Relaxed structures from a DFT study of Nb on La's site in La2O3 (Ia-3)

They can include metastable forms and reference structures, such as a clean host or a free molecule. Learned potentials proposed many of the starting structures, and made any amorphous part.

A periodic cell (La63NbO96, charge +1, atomic moments summing to 0.8 μB), relaxed in r2SCAN:
160
Lattice="-11.3787 -11.3787 0 -11.3787 0 -11.3787 0 -11.3787 -11.3787" pbc="T T T"
La -22.69 -22.703 -22.712
O -12.871 -12.823 -21.59
O -15.893 -15.492 -21.293
O -18.538 -18.286 -21.166
La -14.545 -17.071 -19.912
La -13.866 -11.378 -19.912
La -17.054 -14.226 -19.582
La -11.321 -8.564 -19.598
O -9.678 -10.371 -18.846
O -18.525 -15.913 -18.658
O -15.582 -12.538 -18.653
O -18.225 -21.272 -18.578
O -15.942 -18.687 -18.534
O -12.521 -12.982 -18.535
O -21.154 -18.572 -18.249
O -15.475 -15.617 -18.221
O -12.872 -9.933 -18.233
La -14.231 -19.595 -17.068
La -17.069 -17.069 -17.062
La -19.908 -14.555 -17.066
La -14.211 -13.895 -17.064
La -17.05 -11.377 -17.07
La -11.307 -11.432 -17.114
La -8.493 -8.908 -17.117
La -11.365 -5.704 -17.071
O -15.52 -21.324 -15.949
O -18.656 -18.552 -15.928
O -12.957 -15.605 -15.9
O -9.763 -12.855 -15.895
O -15.461 -9.914 -15.906
O -10.204 -9.804 -15.676
O -12.545 -18.664 -15.601
O -18.224 -15.485 -15.599
O -15.89 -12.961 -15.589
O -12.536 -7.275 -15.613
O -15.607 -18.242 -15.48
O -21.292 -15.912 -15.484
O -9.901 -15.901 -15.502
O -12.804 -12.514 -15.512
O -7.149 -10.237 -15.518
La -17.074 -19.919 -14.561
La -11.374 -14.221 -14.549
La -19.582 -17.066 -14.225
La -13.898 -17.066 -14.221
La -14.544 -11.371 -14.219
La -8.857 -11.376 -14.221
La -3.168 -11.387 -14.224
La -13.886 -5.688 -14.223
La -11.376 -19.913 -13.895
La -17.071 -14.215 -13.887
La -5.684 -14.228 -13.889
La -11.369 -8.533 -13.914
O -15.606 -15.892 -12.963
O -7.146 -12.534 -12.964
O -12.84 -10.208 -12.966
O -9.914 -6.844 -12.963
O -12.805 -21.619 -12.932
O -9.901 -18.235 -12.943
O -18.524 -12.518 -12.927
O -4.514 -9.797 -12.857
O -12.543 -15.471 -12.84
O -21.581 -12.954 -12.769
O -10.216 -12.954 -12.84
O -15.925 -9.793 -12.829
O -6.847 -7.268 -12.848
O -12.534 -4.102 -12.832
O -9.793 -9.906 -12.556
O -12.959 -18.531 -12.544
O -18.655 -15.579 -12.52
O -7.264 -15.612 -12.537
O -15.519 -12.811 -12.492
O -4.086 -12.844 -12.537
O -12.95 -7.153 -12.537
La -8.566 -19.586 -11.358
La -17.071 -17.064 -11.384
La -11.387 -17.058 -11.381
La -14.227 -14.54 -11.373
La -8.53 -13.893 -11.378
La -17.076 -11.381 -11.353
La -11.376 -11.369 -11.376
La -5.68 -11.38 -11.378
La -14.229 -8.857 -11.374
La -2.837 -8.864 -11.379
La -8.532 -8.201 -11.383
La -17.06 -5.706 -11.371
La -11.369 -5.678 -11.375
La -14.197 -3.165 -11.364
La -19.872 -13.848 -11.328
O -9.792 -15.606 -10.219
O -12.964 -12.832 -10.217
O -7.266 -9.915 -10.224
O -15.493 -7.163 -10.202
O -4.102 -7.141 -10.224
O -9.777 -4.186 -10.2
O -10.23 -18.645 -9.926
O -15.944 -15.447 -9.911
O -6.839 -12.965 -9.915
O -18.236 -12.852 -9.86
O -18.983 -10.093 -9.937
O -12.554 -9.796 -9.908
O -1.143 -9.776 -9.91
O -10.216 -7.264 -9.914
O -12.854 -15.894 -9.8
O -9.912 -12.536 -9.794
O -15.644 -10.211 -9.789
O -4.208 -10.223 -9.793
O -7.149 -6.845 -9.79
O -12.814 -4.504 -9.765
O -9.677 -1.011 -9.599
La -11.377 -14.222 -8.864
La -5.68 -8.535 -8.866
La -17.091 -8.564 -8.818
La -11.319 -2.815 -8.847
La -8.858 -17.067 -8.536
Nb -19.564 -11.381 -8.537
La -13.902 -11.379 -8.531
La -8.195 -11.38 -8.532
La -8.86 -5.691 -8.536
La -3.17 -5.689 -8.53
La -11.38 -8.539 -8.203
La -5.714 -2.813 -8.248
O -15.643 -12.548 -7.275
O -9.914 -10.225 -7.274
O -12.852 -6.864 -7.265
O -1.437 -6.875 -7.302
O -7.161 -4.47 -7.283
O -10.212 -15.496 -7.154
O -12.552 -12.962 -7.157
O -6.839 -9.793 -7.152
O -4.517 -7.27 -7.153
O -10.231 -4.117 -7.144
O -7.598 -1.283 -7.124
O -9.791 -7.153 -6.852
O -4.116 -4.216 -6.865
O -7.259 -12.845 -6.843
O -12.966 -9.925 -6.847
La -14.227 -13.902 -5.69
La -17.079 -11.375 -5.717
La -11.379 -11.384 -5.689
La -8.531 -8.865 -5.691
La -2.82 -8.212 -5.703
La -11.386 -5.702 -5.683
La -5.684 -5.674 -5.696
La -8.568 -3.171 -5.715
O -9.792 -12.849 -4.512
O -7.266 -7.145 -4.531
O -1.568 -4.226 -4.532
O -10.216 -9.803 -4.225
O -6.859 -4.076 -4.248
O -4.545 -1.586 -4.237
O -12.84 -12.547 -4.099
O -7.146 -10.225 -4.107
O -4.218 -6.842 -4.119
La -11.368 -14.222 -3.155
La -5.685 -8.53 -3.18
La -8.855 -11.38 -2.846
La -8.196 -5.689 -2.845
O -4.216 -4.536 -1.569
O -6.857 -7.302 -1.444
O -9.763 -9.904 -1.172

A periodic cell (La63NbO96, charge +2), relaxed in r2SCAN with forces of up to 0.13 eV/Å left:
160
Lattice="-11.3787 -11.3787 0 -11.3787 0 -11.3787 0 -11.3787 -11.3787" pbc="T T T"
O -12.854 -12.826 -21.58
O -15.89 -15.495 -21.291
O -18.54 -18.305 -21.17
La -14.549 -17.078 -19.912
La -13.87 -11.378 -19.913
La -17.061 -14.226 -19.585
La -11.35 -8.529 -19.612
O -9.617 -10.433 -18.924
O -18.525 -15.92 -18.658
O -15.579 -12.543 -18.655
O -18.29 -21.354 -18.643
O -15.956 -18.706 -18.528
O -12.515 -12.978 -18.534
O -21.156 -18.596 -18.259
O -15.474 -15.624 -18.222
O -12.854 -9.93 -18.246
La -14.224 -19.598 -17.07
La -22.739 -17.08 -17.066
La -17.068 -17.066 -17.063
La -19.908 -14.551 -17.073
La -14.216 -13.902 -17.067
La -17.056 -11.379 -17.075
La -11.344 -11.44 -17.078
La -8.48 -8.899 -17.109
O -15.522 -21.326 -15.958
O -18.666 -18.564 -15.938
O -12.954 -15.605 -15.899
O -9.761 -12.848 -15.912
O -15.459 -9.915 -15.911
O -10.193 -9.794 -15.699
O -12.544 -18.663 -15.599
O -18.227 -15.489 -15.6
O -15.884 -12.964 -15.592
O -12.537 -7.274 -15.616
O -15.611 -18.248 -15.479
O -21.29 -15.912 -15.484
O -9.897 -15.899 -15.51
O -12.798 -12.512 -15.513
O -7.145 -10.233 -15.538
La -17.072 -19.921 -14.556
La -11.367 -14.227 -14.548
La -19.583 -17.065 -14.225
La -13.902 -17.066 -14.223
La -14.546 -11.365 -14.222
La -8.848 -11.378 -14.223
La -3.168 -11.39 -14.226
La -13.888 -5.687 -14.225
La -11.369 -19.907 -13.901
La -17.068 -14.214 -13.895
La -5.684 -14.23 -13.888
La -11.371 -8.53 -13.914
O -15.608 -15.888 -12.969
O -7.14 -12.531 -12.972
O -12.838 -10.208 -12.972
O -9.913 -6.841 -12.964
O -12.802 -21.622 -12.935
O -9.896 -18.238 -12.939
O -10.207 -12.954 -12.85
O -18.524 -12.523 -12.922
O -4.509 -9.794 -12.86
O -6.848 -7.265 -12.852
O -12.537 -15.473 -12.847
O -15.923 -9.793 -12.831
O -12.537 -4.101 -12.828
O -21.576 -12.957 -12.75
O -9.788 -9.905 -12.571
O -12.956 -18.531 -12.548
O -18.664 -15.569 -12.513
O -7.262 -15.614 -12.543
O -15.516 -12.811 -12.496
O -4.081 -12.841 -12.539
O -12.946 -7.148 -12.536
La -11.343 -22.695 -11.369
La -8.571 -19.582 -11.371
La -17.067 -17.068 -11.389
La -11.386 -17.052 -11.381
La -14.218 -14.539 -11.377
La -8.523 -13.891 -11.377
La -17.061 -11.383 -11.368
La -11.37 -11.371 -11.382
La -5.683 -11.378 -11.376
La -14.22 -8.854 -11.378
La -2.844 -8.856 -11.381
La -8.531 -8.203 -11.38
La -17.061 -5.702 -11.372
La -11.365 -5.679 -11.379
La -14.205 -3.164 -11.369
La -19.856 -13.853 -11.334
O -9.786 -15.607 -10.22
O -12.96 -12.831 -10.222
O -7.265 -9.912 -10.226
O -15.501 -7.17 -10.2
O -4.1 -7.138 -10.227
O -9.78 -4.161 -10.191
O -10.232 -18.646 -9.931
O -15.946 -15.439 -9.919
O -6.834 -12.964 -9.917
O -18.943 -10.134 -9.905
O -12.551 -9.797 -9.913
O -1.142 -9.776 -9.915
O -10.213 -7.256 -9.916
O -12.852 -15.893 -9.803
O -18.258 -12.812 -9.833
O -9.91 -12.538 -9.801
O -15.644 -10.21 -9.792
O -4.205 -10.219 -9.795
O -7.148 -6.838 -9.793
O -12.817 -4.505 -9.756
O -9.609 -0.937 -9.518
La -11.372 -14.22 -8.866
La -5.685 -8.534 -8.867
La -17.079 -8.559 -8.827
La -11.345 -2.847 -8.837
La -8.854 -17.066 -8.54
Nb -19.593 -11.366 -8.523
La -13.895 -11.379 -8.534
La -8.195 -11.38 -8.536
La -8.859 -5.694 -8.536
La -3.172 -5.682 -8.535
La -5.701 -2.822 -8.251
La -11.375 -8.542 -8.205
O -15.644 -12.547 -7.278
O -9.912 -10.225 -7.273
O -12.855 -6.867 -7.266
O -1.435 -6.871 -7.313
O -7.165 -4.456 -7.284
O -10.209 -15.507 -7.157
O -12.549 -12.963 -7.158
O -6.836 -9.795 -7.155
O -4.513 -7.267 -7.157
O -7.567 -1.252 -7.176
O -10.235 -4.118 -7.14
O -9.789 -7.154 -6.853
O -4.117 -4.212 -6.869
O -7.26 -12.846 -6.847
O -12.962 -9.926 -6.846
La -14.218 -13.903 -5.693
La -17.057 -11.382 -5.706
La -11.372 -11.385 -5.69
La -8.526 -8.87 -5.695
La -2.825 -8.211 -5.699
La -11.387 -5.711 -5.688
La -5.687 -5.677 -5.702
La -8.572 -3.181 -5.707
O -9.79 -12.852 -4.502
O -7.266 -7.143 -4.531
O -1.564 -4.227 -4.534
O -6.861 -4.074 -4.251
O -10.213 -9.802 -4.223
O -4.549 -1.584 -4.242
O -12.839 -12.546 -4.097
O -7.141 -10.225 -4.104
O -4.218 -6.839 -4.126
La -11.37 -14.223 -3.154
La -5.684 -8.528 -3.185
La -8.849 -11.377 -2.851
La -8.194 -5.69 -2.848
O -4.215 -4.538 -1.565
O -6.859 -7.304 -1.443
O -9.764 -9.909 -1.162

A periodic cell (La31NbO48), relaxed in r2SCAN with forces of up to 0.17 eV/Å left:
80
Lattice="0 0 -11.3787 0 11.3787 0 11.3787 0 0" pbc="T T T"
La 0.073 0.109 -11.354
La 5.656 5.688 -11.377
La 8.527 8.226 -11.361
La 2.755 3.128 -11.305
La 2.902 8.932 -11.335
La 5.718 11.358 -11.348
O 4.077 1.396 -10.223
O 7.241 4.229 -10.218
O 1.591 7.25 -10.213
O 9.885 9.943 -10.22
O 10.182 1.629 -9.943
O 1.078 4.217 -9.93
O 6.807 7.311 -9.919
O 7.164 1.178 -9.804
O 4.191 4.484 -9.791
O 9.912 6.893 -9.759
O 4.375 10.066 -9.769
O 1.645 10.484 -9.637
Nb 2.916 0.403 -8.863
La 5.676 2.822 -8.896
La 0.031 8.558 -8.856
La 8.887 0.006 -8.559
La 2.49 5.697 -8.54
La 8.186 5.696 -8.539
La 0.066 2.797 -8.278
La 5.606 8.597 -8.163
O 1.597 0.956 -7.483
O 4.247 1.335 -7.497
O 9.898 4.515 -7.305
O 4.198 6.802 -7.3
O 7.192 10.219 -7.326
O 6.79 4.019 -7.158
O 1.112 7.237 -7.166
O 10.222 9.768 -7.169
O 9.869 1.432 -6.871
O 1.585 4.16 -6.879
O 7.248 7.139 -6.861
O 4.435 9.6 -6.382
La 2.868 2.449 -5.771
La 5.706 11.342 -5.754
La 8.55 3.145 -5.72
La 5.671 5.669 -5.695
La 11.366 5.658 -5.708
La 2.843 8.15 -5.656
La 8.531 8.839 -5.701
La 0.032 11.303 -5.724
O 4.082 4.156 -4.577
O 7.312 1.457 -4.518
O 9.8 7.15 -4.532
O 1.581 9.882 -4.493
O 1.181 1.57 -4.342
O 4.236 1.151 -4.196
O 10.194 4.097 -4.249
O 4.523 7.168 -4.174
O 6.901 9.812 -4.224
O 7.143 4.508 -4.119
O 1.437 6.804 -4.058
O 9.951 10.22 -4.139
La 5.68 2.823 -3.184
La 0.005 8.529 -3.147
La 8.833 5.7 -2.859
La 2.547 11.368 -2.88
La 3.177 5.636 -2.821
La 8.229 11.374 -2.847
La 0.01 2.86 -2.569
La 5.689 8.522 -2.548
O 9.954 1.193 -1.589
O 1.44 4.516 -1.558
O 7.133 6.857 -1.579
O 4.251 10.22 -1.574
O 6.85 1.568 -1.464
O 4.521 4.08 -1.459
O 10.178 7.306 -1.465
O 1.202 9.811 -1.393
O 1.607 1.482 -1.281
O 9.795 4.251 -1.191
O 4.09 7.184 -1.126
O 7.273 9.909 -1.145
La 8.53 2.542 -0.029
La 11.367 5.742 -0.027

A periodic cell (La31NbO48, charge +1, atomic moments summing to 0.7 μB), relaxed in r2SCAN with forces of up to 0.17 eV/Å left:
80
Lattice="0 0 -11.3787 0 11.3787 0 11.3787 0 0" pbc="T T T"
La 5.706 0.002 -11.355
La 0.028 0.073 -11.365
La 5.651 5.7 -11.372
La 8.516 8.228 -11.354
La 2.864 8.924 -11.324
O 3.924 1.405 -10.162
O 7.228 4.228 -10.204
O 1.577 7.233 -10.208
O 9.863 9.943 -10.212
O 10.191 1.613 -9.93
O 1.1 4.152 -9.934
O 6.78 7.323 -9.924
O 7.128 1.18 -9.796
O 4.188 4.48 -9.796
O 9.889 6.885 -9.762
O 4.305 10.152 -9.654
O 1.624 10.443 -9.622
La 5.669 2.838 -8.871
Nb 3.056 0.269 -8.822
La 0.017 8.555 -8.842
La 2.482 5.687 -8.532
La 8.171 5.703 -8.533
La 8.863 11.374 -8.541
La 0.008 2.828 -8.237
La 5.608 8.571 -8.15
O 1.644 0.964 -7.538
O 4.309 1.283 -7.47
O 9.885 4.501 -7.304
O 4.19 6.803 -7.286
O 7.169 10.201 -7.299
O 6.781 4.017 -7.154
O 1.109 7.231 -7.159
O 10.209 9.774 -7.162
O 9.866 1.428 -6.865
O 1.577 4.147 -6.876
O 7.223 7.142 -6.856
O 4.307 9.677 -6.506
La 2.87 2.436 -5.768
La 8.533 3.135 -5.701
La 5.656 5.66 -5.687
La 11.357 5.659 -5.695
La 2.828 8.159 -5.659
La 8.523 8.838 -5.692
La 0.031 11.295 -5.722
La 5.682 11.32 -5.735
O 4.069 4.155 -4.568
O 7.294 1.446 -4.51
O 9.79 7.145 -4.524
O 1.568 9.885 -4.481
O 1.182 1.571 -4.338
O 4.219 1.143 -4.178
O 10.184 4.089 -4.243
O 4.513 7.194 -4.181
O 6.874 9.792 -4.213
O 7.131 4.503 -4.115
O 1.419 6.804 -4.064
O 9.938 10.224 -4.138
La 5.672 2.82 -3.193
La 11.37 8.521 -3.144
La 8.825 5.69 -2.851
La 2.525 11.367 -2.865
La 3.161 5.668 -2.837
La 8.209 11.365 -2.847
La 11.366 2.847 -2.566
La 5.663 8.527 -2.525
O 9.931 1.17 -1.574
O 1.424 4.524 -1.574
O 7.121 6.866 -1.575
O 4.499 4.093 -1.468
O 10.17 7.293 -1.452
O 4.23 10.237 -1.525
O 6.812 1.559 -1.443
O 1.19 9.791 -1.376
O 1.587 1.48 -1.232
O 9.786 4.235 -1.178
O 4.073 7.193 -1.114
O 7.229 9.931 -1.109
La 8.518 2.536 -0.015
La 2.771 3.208 -0.018
La 11.347 5.731 -0.007

A periodic cell (La31NbO48, charge +2), relaxed in HSE06 with forces of up to 0.12 eV/Å left:
80
Lattice="0 0 -11.3787 0 11.3787 0 11.3787 0 0" pbc="T T T"
La 2.791 3.187 -11.374
La 5.677 5.685 -11.376
La 8.542 8.217 -11.369
La 5.702 11.371 -11.366
La 2.897 8.919 -11.329
O 7.247 4.231 -10.212
O 1.584 7.223 -10.188
O 9.899 9.942 -10.201
O 3.817 1.249 -9.898
O 10.212 1.598 -9.915
O 1.142 4.141 -9.932
O 6.808 7.322 -9.911
O 7.126 1.174 -9.801
O 4.205 4.46 -9.791
O 9.913 6.891 -9.765
O 4.48 9.984 -9.802
O 1.78 10.449 -9.522
La 5.675 2.822 -8.83
La 0.019 8.531 -8.837
Nb 3.182 0.002 -8.536
La 8.882 0.003 -8.536
La 2.51 5.693 -8.536
La 8.19 5.686 -8.541
La 0.013 2.85 -8.236
La 5.67 8.555 -8.24
O 1.778 0.935 -7.553
O 4.477 1.397 -7.27
O 9.912 4.493 -7.302
O 4.206 6.915 -7.281
O 7.128 10.201 -7.276
O 6.803 4.063 -7.158
O 10.208 9.779 -7.158
O 3.815 10.131 -7.175
O 1.138 7.237 -7.14
O 9.903 1.435 -6.868
O 1.587 4.155 -6.89
O 7.252 7.144 -6.865
La 5.706 0.008 -5.712
La 2.892 2.459 -5.74
La 8.54 3.157 -5.709
La 5.676 5.701 -5.691
La 11.376 5.658 -5.683
La 2.792 8.188 -5.703
La 8.526 8.845 -5.69
La 0.027 11.298 -5.691
O 7.251 1.432 -4.578
O 4.093 4.194 -4.562
O 9.812 7.148 -4.522
O 1.606 9.893 -4.496
O 1.182 1.568 -4.321
O 4.234 1.139 -4.156
O 10.199 4.091 -4.237
O 4.504 7.294 -4.237
O 6.84 9.798 -4.227
O 7.147 4.515 -4.126
O 1.472 6.856 -4.129
O 9.942 10.233 -4.129
La 5.677 2.845 -3.194
La -0.001 8.53 -3.156
La 3.179 5.686 -2.851
La 2.524 0.002 -2.849
La 8.85 5.692 -2.846
La 8.192 11.377 -2.844
La 0.005 2.855 -2.538
La 5.68 8.534 -2.498
O 9.944 1.15 -1.568
O 1.473 4.528 -1.561
O 7.144 6.863 -1.567
O 6.842 1.584 -1.465
O 4.506 4.09 -1.453
O 10.203 7.287 -1.457
O 4.231 10.239 -1.54
O 1.186 9.809 -1.373
O 1.603 1.482 -1.198
O 9.808 4.229 -1.176
O 4.089 7.182 -1.137
O 7.251 9.946 -1.112
La 0.022 0.076 -0.004
La 8.53 2.533 0
La 11.367 5.715 -0.007

A periodic cell (La31NbO48, charge +1, net moment 1 μB), relaxed in HSE06:
80
Lattice="0 0 -11.3787 0 11.3787 0 11.3787 0 0" pbc="T T T"
La 2.801 3.179 -11.363
La 8.544 8.214 -11.368
La 5.69 11.366 -11.354
La 0.049 0.057 -11.346
La 2.879 8.918 -11.33
O 7.262 4.233 -10.212
O 1.59 7.194 -10.198
O 9.873 9.94 -10.211
O 3.771 1.284 -9.934
O 10.211 1.598 -9.91
O 1.144 4.128 -9.928
O 6.817 7.307 -9.911
O 4.522 9.91 -9.861
O 7.124 1.17 -9.795
O 4.212 4.472 -9.787
O 9.915 6.887 -9.779
O 1.696 10.363 -9.602
La 0.045 8.562 -8.853
La 5.668 2.816 -8.825
La 8.882 -0.001 -8.536
La 2.509 5.69 -8.538
La 8.199 5.69 -8.536
Nb 3.186 11.373 -8.543
La 0.046 2.815 -8.22
La 5.666 8.565 -8.245
O 1.698 1.007 -7.463
O 9.919 4.492 -7.296
O 4.212 6.906 -7.286
O 7.126 10.209 -7.279
O 4.539 1.488 -7.2
O 6.819 4.076 -7.165
O 10.209 9.78 -7.164
O 1.143 7.25 -7.146
O 3.788 10.096 -7.126
O 9.874 1.439 -6.863
O 1.592 4.183 -6.879
O 7.259 7.151 -6.862
La 5.687 0.013 -5.722
La 2.882 2.46 -5.745
La 8.544 3.166 -5.707
La 5.688 5.705 -5.695
La 11.372 5.665 -5.691
La 2.8 8.203 -5.711
La 8.527 8.858 -5.689
La 0.053 11.322 -5.731
O 7.251 1.439 -4.572
O 4.105 4.212 -4.551
O 9.807 7.152 -4.526
O 1.599 9.896 -4.498
O 1.172 1.562 -4.296
O 10.206 4.093 -4.237
O 4.51 7.295 -4.244
O 6.844 9.799 -4.223
O 4.232 1.139 -4.142
O 7.149 4.52 -4.123
O 1.466 6.853 -4.127
O 9.943 10.227 -4.132
La 5.68 2.845 -3.192
La 11.377 8.534 -3.159
La 8.859 5.69 -2.85
La 2.519 0.002 -2.846
La 8.201 0 -2.848
La 3.178 5.688 -2.847
La 0 2.845 -2.535
La 5.683 8.53 -2.504
O 9.942 1.15 -1.561
O 1.466 4.525 -1.567
O 7.15 6.857 -1.571
O 6.844 1.581 -1.469
O 4.512 4.086 -1.452
O 10.205 7.282 -1.459
O 4.234 10.236 -1.55
O 1.173 9.814 -1.395
O 1.598 1.483 -1.192
O 9.803 4.226 -1.171
O 4.103 7.169 -1.144
O 7.245 9.943 -1.119
La 8.527 2.522 -0.002
La 5.684 5.676 0.001
La 11.37 5.712 -0.002

A periodic cell (La31NbO48), relaxed in HSE06:
80
Lattice="0 0 -11.3787 0 11.3787 0 11.3787 0 0" pbc="T T T"
La 5.66 5.701 -11.366
La 2.941 8.904 -11.368
La 5.717 11.305 -11.361
La 2.744 3.183 -11.325
La 8.519 8.223 -11.347
O 3.979 1.322 -10.181
O 7.216 4.199 -10.218
O 1.594 7.278 -10.191
O 9.907 9.952 -10.206
O 4.808 9.525 -10.143
O 10.165 1.632 -9.94
O 1.072 4.253 -9.928
O 6.91 7.195 -9.9
O 7.127 1.169 -9.799
O 4.187 4.485 -9.798
O 9.941 6.91 -9.737
O 1.786 10.621 -9.627
La 5.672 2.835 -8.899
Nb 2.792 0.638 -8.761
La 0.027 8.559 -8.845
La 8.88 0.016 -8.545
La 2.485 5.706 -8.522
La 8.193 5.682 -8.539
La 0.014 2.857 -8.271
La 5.652 8.545 -8.181
O 4.165 1.446 -7.451
O 1.488 1.066 -7.366
O 9.895 4.524 -7.271
O 4.199 6.78 -7.276
O 7.188 10.23 -7.308
O 6.779 4.005 -7.16
O 1.119 7.264 -7.155
O 10.222 9.789 -7.159
O 9.826 1.453 -6.864
O 1.552 4.205 -6.855
O 7.279 7.114 -6.842
O 4.389 9.633 -6.478
La 2.818 2.511 -5.696
La 8.533 3.159 -5.698
La 5.674 5.669 -5.691
La 11.35 5.69 -5.689
La 2.854 8.172 -5.657
La 8.523 8.857 -5.699
La 5.665 11.322 -5.748
La 11.365 11.338 -5.687
O 4.08 4.184 -4.552
O 7.277 1.464 -4.533
O 9.787 7.167 -4.513
O 1.564 9.906 -4.498
O 1.141 1.599 -4.287
O 4.21 1.172 -4.193
O 10.189 4.118 -4.228
O 4.535 7.192 -4.187
O 6.872 9.812 -4.236
O 7.138 4.515 -4.103
O 1.434 6.828 -4.058
O 9.927 10.226 -4.126
La 5.673 2.823 -3.184
La 11.375 8.544 -3.149
La 2.517 0.008 -2.868
La 8.2 0.008 -2.861
La 3.175 5.661 -2.828
La 8.835 5.708 -2.845
La 11.366 2.885 -2.533
La 5.694 8.525 -2.54
O 9.941 1.191 -1.583
O 7.131 6.861 -1.562
O 4.241 10.239 -1.639
O 6.851 1.567 -1.479
O 4.512 4.085 -1.45
O 1.437 4.54 -1.549
O 10.169 7.317 -1.451
O 1.171 9.846 -1.407
O 1.585 1.507 -1.24
O 9.78 4.265 -1.162
O 4.077 7.166 -1.167
O 7.298 9.918 -1.172
La 0.04 0.11 -0.007
La 8.504 2.53 -0.025
La 11.367 5.766 -0.015

A periodic cell (La31NbO48, charge -1, net moment 1 μB), relaxed in HSE06:
80
Lattice="0 0 -11.3787 0 11.3787 0 11.3787 0 0" pbc="T T T"
La 5.658 5.699 -11.368
La 5.707 11.303 -11.354
La 0.102 0.146 -11.319
La 2.724 3.166 -11.297
La 8.525 8.234 -11.349
La 2.918 8.922 -11.349
O 4.003 1.304 -10.199
O 7.221 4.211 -10.225
O 1.592 7.26 -10.2
O 9.879 9.967 -10.201
O 4.808 9.517 -10.138
O 10.132 1.648 -9.924
O 1.053 4.266 -9.923
O 6.91 7.204 -9.906
O 7.114 1.171 -9.795
O 4.182 4.509 -9.805
O 9.935 6.922 -9.758
O 1.68 10.496 -9.691
La 5.643 2.832 -8.881
La 0.049 8.606 -8.86
Nb 2.75 0.657 -8.801
La 8.866 0.022 -8.545
La 2.475 5.708 -8.525
La 8.194 5.689 -8.55
La 0.045 2.832 -8.286
La 5.649 8.546 -8.182
O 4.245 1.513 -7.384
O 1.484 1.006 -7.336
O 9.89 4.538 -7.273
O 4.194 6.782 -7.276
O 7.177 10.232 -7.309
O 6.795 4.023 -7.164
O 1.129 7.279 -7.154
O 10.212 9.794 -7.157
O 9.825 1.456 -6.863
O 1.543 4.219 -6.848
O 7.276 7.118 -6.84
O 4.375 9.638 -6.489
La 5.641 11.342 -5.768
La 2.824 2.508 -5.726
La 8.54 3.165 -5.709
La 5.67 5.668 -5.698
La 11.343 5.696 -5.702
La 2.856 8.172 -5.652
La 8.515 8.866 -5.699
La 11.367 11.343 -5.69
O 4.085 4.189 -4.553
O 7.275 1.471 -4.542
O 9.779 7.171 -4.515
O 1.563 9.9 -4.502
O 1.137 1.598 -4.291
O 4.206 1.173 -4.19
O 10.188 4.126 -4.234
O 4.537 7.191 -4.187
O 6.869 9.806 -4.232
O 7.135 4.522 -4.106
O 1.429 6.829 -4.059
O 9.921 10.221 -4.12
La 5.669 2.822 -3.189
La 11.376 8.555 -3.145
La 2.508 0.012 -2.869
La 8.199 0.014 -2.861
La 3.17 5.658 -2.819
La 8.834 5.711 -2.847
La 11.361 2.877 -2.536
La 5.684 8.533 -2.531
O 9.929 1.216 -1.59
O 7.13 6.864 -1.57
O 4.236 10.244 -1.64
O 6.841 1.566 -1.481
O 4.522 4.087 -1.458
O 1.429 4.542 -1.546
O 10.168 7.321 -1.457
O 1.172 9.853 -1.42
O 1.593 1.521 -1.27
O 9.77 4.274 -1.165
O 4.077 7.158 -1.171
O 7.297 9.919 -1.179
La 8.499 2.53 -0.025
La 11.362 5.768 -0.009

A periodic cell (La31NbO48, charge -2, net moment 2 μB), relaxed in HSE06:
80
Lattice="0 0 -11.3787 0 11.3787 0 11.3787 0 0" pbc="T T T"
La 8.483 2.536 -11.374
La 5.659 5.706 -11.372
La 11.376 5.769 -11.373
La 2.928 8.922 -11.353
La 0.099 0.139 -11.327
La 2.727 3.163 -11.294
La 8.528 8.235 -11.345
La 5.714 11.319 -11.341
O 3.994 1.297 -10.228
O 7.206 4.22 -10.223
O 1.605 7.261 -10.212
O 9.893 9.961 -10.204
O 4.807 9.531 -10.133
O 10.134 1.642 -9.925
O 1.049 4.256 -9.912
O 4.179 4.546 -9.883
O 6.92 7.215 -9.907
O 7.116 1.161 -9.774
O 9.952 6.926 -9.749
O 1.702 10.502 -9.688
La 0.079 8.587 -8.855
Nb 2.771 0.641 -8.8
La 5.568 2.887 -8.822
La 8.872 0.02 -8.544
La 2.53 5.633 -8.464
La 8.205 5.676 -8.543
La 0.052 2.823 -8.273
La 5.654 8.547 -8.174
O 4.264 1.333 -7.423
O 1.488 0.982 -7.344
O 9.906 4.54 -7.273
O 4.182 6.866 -7.3
O 7.201 10.219 -7.307
O 6.904 4.007 -7.187
O 10.225 9.777 -7.153
O 1.13 7.264 -7.147
O 9.83 1.445 -6.858
O 7.266 7.104 -6.859
O 1.466 4.201 -6.796
O 4.398 9.64 -6.452
La 2.891 2.546 -5.801
La 5.592 5.575 -5.771
La 5.665 11.351 -5.776
La 8.551 3.163 -5.703
La 11.339 5.698 -5.695
La 2.861 8.179 -5.652
La 8.512 8.848 -5.701
La -0.001 11.351 -5.683
O 7.294 1.463 -4.528
O 4.055 4.171 -4.456
O 9.768 7.175 -4.502
O 1.566 9.908 -4.496
O 1.133 1.604 -4.29
O 4.229 1.174 -4.204
O 10.183 4.134 -4.216
O 4.517 7.175 -4.199
O 6.884 9.804 -4.229
O 7.124 4.5 -4.116
O 9.925 10.222 -4.115
O 1.422 6.841 -4.045
La 5.667 2.825 -3.174
La 11.374 8.557 -3.139
La 2.522 0.034 -2.891
La 8.206 0.01 -2.852
La 3.17 5.655 -2.815
La 8.82 5.709 -2.85
La 5.685 8.527 -2.555
La 11.367 2.879 -2.537
O 4.245 10.249 -1.652
O 9.934 1.21 -1.584
O 7.135 6.876 -1.581
O 6.85 1.566 -1.466
O 1.425 4.539 -1.537
O 10.173 7.322 -1.451
O 4.53 4.084 -1.448
O 1.175 9.855 -1.423
O 1.595 1.516 -1.276
O 9.758 4.275 -1.157
O 4.084 7.178 -1.181
O 7.303 9.92 -1.172
